formula  space group  case  lab value  theory  remark  calculated band gap E$_g$ [eV]
tetragonal Co5 Nb1 Ta2 Ti2  P4/mmm, #123  -3% biaxial strain in the (110) plane  -  GGA-PBEsol  -  0.00
monoclinic Ge1 Si1  Cm, #8  +0.8% biaxial strain in the (001) plane  Si0.5Ge0.5 (alloy, amorphous): optical gap 1.43 eV (film, hydrogenated a-Si,Ge:H, about 50 at.% Ge, magnetron sputtered, Tauc plot)  HSE06@PBE  -  1.03
orthorhombic Ge1 Si3  Cmcm, #63  -  -  GGA-PBEsol  -  0.36
tetragonal Ge2 Pt3 Si1 Ti3  I-4m2, #119  -  -  HSE03  -  1.46
tetragonal Au1 Mn1 Sb1  I-4m2, #119  -  -  LAK  -  0.00
monoclinic Mo3 Ta2 W2  C2/m, #12  -2.4% biaxial strain in the (001) plane  -  BLYP  -  0.00
rhombohedral MoS$_2$  -  +2.4% uniaxial strain along [11-20]  -  DFT-LDA  -  0.66
tetragonal perovskite BaTiO$_3$  -  -  band gap 3.1 eV (undoped, approximate)  HSE03  -  2.99
orthorhombic C4 Ge3 Si7  Imm2, #44  -3.6% biaxial strain in the (001) plane  -  GGA-PBEsol  -  0.00
Li2TaPO6  P4/m  -  -  HSE06@PBE  -  3.67
tetragonal Br1 Cl5 Cs2 Pb2  I4/mmm, #139  -  -  HSE06@PBE  -  2.48
beta-PbF$_2$  -  -1.2% biaxial strain in the (001) plane  unstrained PbF2 (Fm-3m): band gap 5.84 eV (298 K, reflectance)  GGA-PBEsol  -  4.21
β-CuAlO$_2$  -  -  -  r2SCAN meta-GGA  -  0.88
monoclinic P2 S1 Se1 Th2  P2$_1$/m, #11  at 3 GPa  -  r2SCAN meta-GGA  -  0.00
trigonal Br1 Cl2 K3  P-3m1, #164  -  -  PBE+D3(BJ)  -  4.72
monoclinic In8 S3 Se3 Te2  Pm, #6  -  -  PBEsol+D3(BJ)  -  0.41
rhombohedral AlBiO3  R3c  -  -  SCAN  -  3.17
Ba2Zr2N3F3  P4mm  -1.5% biaxial strain in the (001) plane  -  revTPSS  -  0.00
orthorhombic N2 Nb1 Ta1  Pmm2, #25  +3% biaxial strain in the (001) plane  -  GGA-PBE  -  0.00
trigonal Al3 Ga2 In1 P6  P31m, #157  -  -  r²SCAN+D3(BJ)  -  1.86
ZrCoP  F-43m  -  -  GGA-PBEsol  -  1.29
tetragonal Fe3 Mn3 Ni4  P4/mmm, #123  +1.2% uniaxial strain along [110]  -  GGA-PBEsol  doubtful  0.00
Ca3NF3  Pm-3m  -  -  GGA-PBE  -  2.16
orthorhombic Ba3 O9 Ti2 Zr1  Amm2, #38  +2% biaxial strain in the (001) plane  -  HSE06+D3(BJ)-ATM  -  3.55